crystal	space group	case	functional	remark	result	observed
Ca3Mg4	I4/mmm	(101) surface, 11.1 Å film	PBEsol	-	surface formation energy 0.73 J m-2	-
TiPt3Si6	P3m1	-	MS1	-	density of states within about 0.4 eV of the Fermi energy 0.351 states/eV per atom	-
K$_{3}$Na$_{3}$Cd$_{3}$SnPb$_{2}$S$_{12}$	C2, no. 5	-	TPSSh	-	calculated E$_{g}$ 2.25 eV	-
Mg$_{3}$AlB$_{8}$ (magnesium aluminum boride)	P6/mmm, no. 191	neutral Mg antisite on the Al site (MgAl), 48-atom supercell	MS2	-	density of states within about 0.4 eV of the Fermi energy 0.174 states/eV per atom	-
LaScPd2	P4/mmm	neutral Pd-on-Sc antisite, 32-atom cell	optB88-vdW	-	density of states within about 0.4 eV of the Fermi energy 0.814 states/eV per atom	-
Hf$_{5}$TiN$_{5}$ (hafnium titanium nitride)	C2/m, no. 12	(100)-oriented surface, 9.4 Å thick film	r2SCAN+SOC	doubtful: it includes the strain energy of another functional's geometry	surface formation energy 2.98 J m-2	-
Ti$_{3}$B$_{4}$ (titanium boride)	C2/m, no. 12	Ag dopant on a Ti site (AgTi) (7-fold site), substituted fraction x = 1/15	r2SCAN-L	doubtful: it includes the strain energy of another functional's geometry	ΔE$_{sub}$ 3.57 eV	-
Nb14VPt	P4/mmm	neutral Pt-on-Nb antisite (site 2 of 5), 32-atom cell, from the pure elements	PBEsol	-	defect formation energy -1.43 eV	-
Rb$_{2}$LiRhH$_{6}$ (rubidium lithium rhodium hydride)	P$\bar{3}$m1, no. 164	-	PBEsol	without LO-TO splitting	highest phonon wavenumber at q = 0 (without LO–TO splitting) 1849 1/cm	-
TiAl2	I41/amd	(001) surface, 12.1 Å film	r2SCAN+rVV10	-	E$_{vac}$ − E$_{F}$ 4.41 eV	-
Sc$_{3}$Rh$_{4}$Zn intermetallic	R$\bar{3}$m, no. 166	(10$\bar{1}$0)-oriented surface, 5.1 Å thick film	HISS	-	calculated E$_{g}$ 0.00 eV	-
Sr6ZnBi2	P-62m	(10-10) surface, 7.6 Å film	PBEsol	-	E$_{vac}$ − E$_{F}$ 2.59 eV	-
Zr$_{3}$NbTa$_{2}$Au$_{4}$ intermetallic	Amm2, no. 38	-	PET-MAD-S 1.6 (machine-learned potential)	-	mean atomic volume 19.0 A^3/atom	-
Mg$_{2}$AuAg intermetallic	Fm$\bar{3}$m, no. 225	Li dopant on a Mg site (LiMg), substituted fraction x = 1/16	HSE06	-	density of states within about 0.4 eV of the Fermi energy 0.236 states/eV per atom	-
Nb$_{2}$VW intermetallic	Fm$\bar{3}$m, no. 225	-	PET-OMat-S (machine-learned potential)	-	enthalpy of formation 0.02 eV/atom	-
GeCu$_{2}$O$_{4}$	Fddd, no. 70	Mo dopant on a Ge site (MoGe), substituted fraction x = 1/4	r²SCAN	-	unit-cell parameter a 7.951 Å; cell length b 7.944 Å; lattice parameter c 9.903 Å; average nearest-neighbor distance at the 4-coordinate dopant site 1.806 Å; atomic volume change ΔΩ/Ω$_{0}$ 3.099 %	-
antipolar orthorhombic ZrO$_{2}$	-	-	SevenNet-0 (machine-learned potential)	-	mean atomic volume 11.7 A^3/atom	ZrO2 (P21/c): volume = 11.70 Å³/atom (diffraction)
L10 CoPt	P4/mmm, no. 123	-	EAM (force field)	-	mean atomic volume 12.9 A^3/atom	volume = 13.34 Å³/atom (diffraction)
Sc4Pt2PdAg	R-3m	neutral Sc vacancy (8-fold site), 32-atom cell	r2SCAN+D3(BJ)-ATM	-	density of states within about 0.4 eV of the Fermi energy 0.598 states/eV per atom	-
Co$_{8}$Ni$_{2}$Pt intermetallic	C2/m, no. 12	-	r²SCAN	-	density of states within about 0.4 eV of the Fermi energy 0.850 states/eV per atom; spin polarization near the Fermi level -69.80 %; maximum atom-resolved spin moment 2.034 μB; energy of mixing ΔE$_{mix}$ (reference states: Co$_{8}$Ni$_{3}$ and Co$_{8}$Pt$_{3}$, both in space group C2/m) 6.550 meV/atom	-
Pd6AuIn8	R-3	-	PBEsol	-	mean atomic volume 19.4 A^3/atom	-
Co2Ga2Sn	P-3m1	(0001) surface, 9.7 Å film	mBEEF	-	density of states within about 0.2 eV of the Fermi energy 0.711 states/eV per atom	-
Co2Ag5Al	P4mm	-	PBEsol	-	density of states within about 0.4 eV of the Fermi energy 0.761 states/eV per atom; spin polarization near the Fermi level -36.71 %; maximum atom-resolved spin moment 1.728 μB	-
In$_{4}$Ga$_{3}$AlSb$_{8}$ (indium gallium aluminum antimonide)	Cm, no. 8	neutral In antisite on the Ga site (InGa) (site 3 of 3), 32-atom supercell	HSE06	-	calculated largest energy gap near the Fermi level 0.400 eV; calculated gap between the highest occupied and lowest unoccupied levels 0.400 eV	-